Calculated properties

The (001) surface plane of cubic RbBH$_4$ [F-43m] (slab thickness = 17.4 Å) was studied in DFT-PBE, where its film thickness measured between the outermost atomic centers equals 15.49 Å and its minimum nearest-neighbour distance equals 1.231 Å. Within B3LYP, C substituting for N (site 2 of 4) in alpha-Si3N4 [P31c] (1 in 16) (remark: doubtful: the run may have ended in a false, metastable or unconverged electronic or spin state) is found to have a calculated largest spacing between adjacent energy levels near the Fermi level of 3.889 eV, a calculated energy of the lowest unoccupied state relative to the highest occupied state of 0.000 eV, a total spin moment m$_s$ of the cell of 0.000 μB and a maximum spin magnetic moment on a single atom of 0.000 μB. When undoped Si3N4 (P31c) is measured, the optical gap is 5.6 eV (powder, diffuse reflectance edge). Within SCAN, monoclinic ordered Mg$_{0.25}$Zn$_{0.5}$Cd$_{0.25}$O [Pm] is found to have a ΔH$_f$ of -1.81 eV atom⁻¹. A nanosheet of trigonal PtS$_2$ [P-3m1] (1 layer thick) was studied in PET-OMAD-S (machine-learned potential) (remark: doubtful: it includes the strain energy of another functional's geometry), where its ΔH$_f$ equals -0.42 eV atom⁻¹. A nanosheet of rhombohedral B$_2$CSe [R3m] (1 layer thick) was studied in r2SCAN+rVV10 (remark: doubtful: it includes the strain energy of another functional's geometry), where its ΔH$_f$ equals 0.24 eV atom⁻¹. Within PBE+D3(BJ), the (001) surface plane of MgO (slab thickness = 6.3 Å) is found to have a calculated band gap of 3.53 eV. When bulk MgO (Fm-3m) is measured, the band gap is 7.8 eV. rhombohedral ordered GaTe$_{0.5}$Se$_{0.5}$ [R3m] (biaxially strained by -1% in the ordered crystal's own (0001) plane) was studied in PBE+D3(BJ), where its calculated largest spacing between adjacent energy levels near the Fermi level equals 0.465 eV and its calculated energy of the lowest unoccupied state relative to the highest occupied state equals 0.465 eV. When GaTe0.5Se0.5 (alloy, monoclinic, C2/m) is measured, the band gap is 1.8 eV (nanostructure, photoluminescence). Within DFT-PBEsol, a neutral Ti-on-Sr antisite defect in cubic SrTiO$_3$ (supercell of 40 atoms) is found to have an average displacement of first-nearest-neighbor atoms away from the defect site of -0.055 Å and a greatest distance moved by any host atom of 0.055 Å. Within DFT-PBEsol, monoclinic Mo$_6$CoNiB$_6$ [C2/m] is found to have a ΔH$_f$ of -0.57 eV atom⁻¹. The (010) surface of SnGe5 [Imm2] (6.2 Å film, hydrogen-capped) was studied in DFT-PBEsol, where its CBM depth below vacuum equals 3.76 eV. The (110) surface plane of orthorhombic MnFeNi$_2$ [Pmmm] (slab thickness = 8.3 Å) was studied in WC, where its net magnetic moment μ equals 1.98 μB/atom. A nanosheet of monoclinic ZrMo$_2$S$_6$ [Cm] (1 layer thick) was studied in PBE+D3(BJ), where its cleaving energy equals 0.54 J/m2. Within DFT-PBE, the (110) surface plane of tetragonal ordered Hf$_{0.5}$Ti$_{0.5}$O$_2$ [I4$_1$/amd] (slab thickness = 9.6 Å) is found to have a specific surface energy of 0.82 J/m2. Within MACE-MPA-0 (machine-learned potential), orthorhombic HfZrTiN$_3$ [Imm2] is found to have a shear modulus (VRH average) of 129.3 GPa, a Young's modulus (Voigt–Reuss–Hill average) of 332.5 GPa, a Poisson's ratio ν$_H$ in the Hill approximation of 0.285, a longitudinal sound velocity v$_l$ (polycrystalline) of 6.984 km/s, a speed of sound (shear waves, polycrystal) of 3.827 km/s and a Debye temperature derived from elastic moduli of 566.6 K. hexagonal ordered Hf$_{0.25}$Ti$_{0.75}$ [P6$_3$/mmc] was studied in DFT-r2SCAN, where its volume equals 18.6 Å3/atom. Within PET-MAD-S 1.6 (machine-learned potential), rhombohedral V$_6$BiSb$_3$ [R3m] is found to have a Debye temperature derived from elastic moduli of 278.8 K. Within DFT-PBEsol, a Sb atom occupying a Ca lattice site in cotunnite-type CaH$_2$ [Pnma] (on 1 of 8 sublattice sites) is found to have a ΔE$_{sub}$ of 4.52 eV. Within DFT-PBEsol, the (11-20) surface plane of trigonal HfSiC$_2$ [P3m1] (slab thickness = 5.0 Å) is found to have a calculated band gap of 0.00 eV. The (010) surface of Ca4PAsI2 [C2/m] (4.4 Å film) was studied in DFT-PBE, where its CBM depth below vacuum equals 2.46 eV. orthorhombic TiSiO$_4$ [Cmmm] was studied in DFT-HSE06, where its calculated direct band gap equals 2.648 eV. Within DFT-PBEsol, a neutral W vacancy (site 1 of 2) in hexagonal WN [P6$_3$/mmc] (supercell of 32 atoms) is found to have an average DOS within approximately ±0.4 eV of the Fermi level of 0.331 states/eV per atom. Within DFT-PBEsol, the (001) surface plane of orthorhombic SrMgO$_2$ [Pnma] (slab thickness = 16.3 Å) is found to have a specific surface energy of 1.18 J/m2. Within DFT-PBE, the (0001) surface plane of hexagonal close-packed Mg (slab thickness = 12.8 Å) (remark: doubtful: the k-mesh, or the interpolation on it, may be too coarse) is found to have an average DOS within approximately ±0.2 eV of the Fermi level of 0.479 states/eV per atom. rhombohedral Lu$_2$PBi [R-3m] was studied in MACE-MPA-0 (machine-learned potential), where its volume equals 24.9 Å3/atom. A neutral N vacancy (site 5 of 8) in monoclinic GeSi$_2$N$_4$ [Pm] (supercell of 28 atoms) was studied in DFT-PBEsol (remark: doubtful), where its calculated largest spacing between adjacent energy levels near the Fermi level equals 1.612 eV. The (100) surface of PtCuAl4 [I422] (6.1 Å film) was studied in DFT-PBE (remark: doubtful), where its average DOS within approximately ±0.2 eV of the Fermi level equals 0.519 states/eV per atom. Within PET-OMat-S (machine-learned potential), a Mo atom occupying a Ti lattice site in C54-TiSi$_2$ (on 1 of 12 sublattice sites) is found to have a ΔE$_{sub}$ of 0.08 eV. A neutral Zn-on-Al antisite defect in cubic ordered Mg$_{0.5}$Zn$_{0.5}$Al$_2$O$_4$ [F-43m] (28-atom simulation cell, with respect to the elemental phases) was studied in DFT-PBEsol, where its formation energy E$_f$ equals 6.05 eV. The (100) surface plane of monoclinic Pd$_5$Cu$_2$ [C2/m] (slab thickness = 16.4 Å) was studied in WC, where its average DOS within approximately ±0.2 eV of the Fermi level equals 1.308 states/eV per atom. A neutral N vacancy (next to 3 Si) in GeSi5N8 [I-4] (28-atom cell, from the pure elements) was studied in PET-OMat-S (machine-learned potential), where its formation energy E$_f$ equals 4.55 eV. Within DFT-PBEsol, a slab model of the (001) surface of FeB (thickness of about 7 Å, with substitution of the outermost B by Ga) is found to have a net magnetic moment μ of 0.63 μB/atom. The (11-20) surface plane of rhombohedral Sb (slab thickness = 8.7 Å) was studied in DFT-r2SCAN, where its specific surface energy equals 0.37 J/m2.